{"formula": "AuBaSn₃", "sg": "I4mm", "case": "(001) biaxial strain, ε = -1%", "experiment": "unstrained AuBaSn3 (I4mm): volume 27.75 Å³/atom (293 K, diffraction)", "xc": "GGA-PBEsol", "volume [Å³/atom]": 27.5}
{"formula": "Al₂Ga₂N₅Sc", "sg": "I4̄m2", "xc": "HSE06+BSE", "binding energy of the lowest direct exciton [eV]": 0.303, "refractive index at 589 nm with excitons": 2.340}
{"formula": "PtS₄Sn", "sg": "P2/c", "xc": "PET-OMat-S (machine-learned potential)", "bulk modulus [GPa]": 43}
{"formula": "B₆Co₁₂La", "sg": "R3̄m", "xc": "r²SCAN", "remark": "doubtful", "formation energy [eV/atom]": -0.26}
{"formula": "Be₂CdHgS₄", "sg": "I4̄2m", "xc": "GGA-PBEsol", "computed smallest direct gap [eV]": 1.591}
{"formula": "BaGe₄O₉", "sg": "P321", "case": "(112̄0) biaxial strain, ε = +0.8%", "xc": "HSE03", "computed band gap [eV]": 4.89}
{"formula": "AgPd", "sg": "Pmmn", "xc": "r²SCAN+rVV10", "remark": "doubtful: the average over energy may be far from the value at the Fermi level itself, and can even change the other way", "density of states within about 0.2 eV of the Fermi level [states/eV per atom]": 0.532}
{"formula": "TiW", "sg": "I4₁/amd", "xc": "r²SCAN", "density of states within about 0.4 eV of the Fermi level [states/eV per atom]": 1.338}
{"formula": "CdSeTe₂Zn₂", "sg": "P3m1", "case": "+1.5% axial strain in the [112̄0] direction", "xc": "r²SCAN", "energy relative to the unstrained cell [meV/atom]": 0.932, "uniaxial stress, positive in tension [GPa]": 0.774}
{"formula": "I₃Ru", "sg": "P3̄1m", "xc": "HSE", "remark": "doubtful", "computed band gap [eV]": 0.50}
{"formula": "GaSbSe", "sg": "Cm", "case": "under an applied pressure of 4 GPa", "xc": "HSE", "computed band gap [eV]": 1.32}
{"formula": "Co2WSi3", "sg": "P-4m2", "case": "-0.8% biaxial strain in the (001) plane", "xc": "GGA-PBEsol", "energy relative to the unstrained cell [meV/atom]": 2.104, "mean in-plane stress, positive in tension [GPa]": -3.119}